crystal	symmetry	case	theory	remark	result	expt.
cubic HfOsCoGa	F-43m	-	AM05	-	density of states within about 0.2 eV of the Fermi level 0.262 states/eV per atom; mean Fermi velocity 2.452 10⁵ m/s	-
rhombohedral Sr2AgP	R-3m	-	B1WC	-	calculated band gap 1.24 eV	-
trigonal Sn3Ge4C	P3m1	external pressure of 6 GPa	rev-vdW-DF2	-	volume 23.1 Å³ per atom	-
cubic Li2TlAs	Fm-3m	at the lattice parameters of Li2TlSb	HSE06	doubtful: the gap is so narrow that the bands may be crossed or inverted	calculated band gap 0.09 eV	-
hexagonal BaLiP	P63/mmc	-	r2SCAN	-	highest zone-centre vibration of the computed cell 355.6 cm⁻¹	-
Mg2PdNi	P4/mmm	-	HISS	-	density of states within about 0.2 eV of the Fermi level 0.236 states/eV per atom	-
rhombohedral NbSiC2	R3m	-	LAK	-	calculated band gap 0.00 eV	-
BaSrInRh3O8	R3m	-	mBEEF	-	volume 14.9 Å³ per atom	-
KReCl6	R-3	-	r2SCAN	-	net magnetic moment 0.25 μB per atom	-
tetragonal CdTi2Mo	P4/mmm	at the lattice parameters of MgTi2Mo	PBEsol	-	resistivity times mean free path, ρλ (along c) 10.84 10⁻¹⁶ Ω m²	-
Mg2OS	Pmmn	-	r2SCAN	-	longest distance from S to its first shell of neighbours 2.806 Å	-
FeSi-type RuSi	-	(111) plane strained biaxially by -2%	HSE06	doubtful	calculated smallest direct gap 0.680 eV	unstrained RuSi (P213): band gap = 0.26 eV (electrical transport)
trigonal BaPtWO6	P312	-	LDA	-	calculated band gap 1.72 eV	-
rhombohedral BAl6P6As	R3m	-	r2SCAN	-	formation energy -0.55 eV per atom	-
cubic La7Tl	Fm-3m	-	LAK	doubtful: it includes the strain energy of another functional's geometry	formation energy -0.01 eV per atom	-
MnFeNiGa	Imm2	-	PBEsol	-	net magnetic moment 1.00 μB per atom	MnFeNiGa (F-43m): saturation moment per atom = 0.8625 μB (5 K, SQUID magnetometry)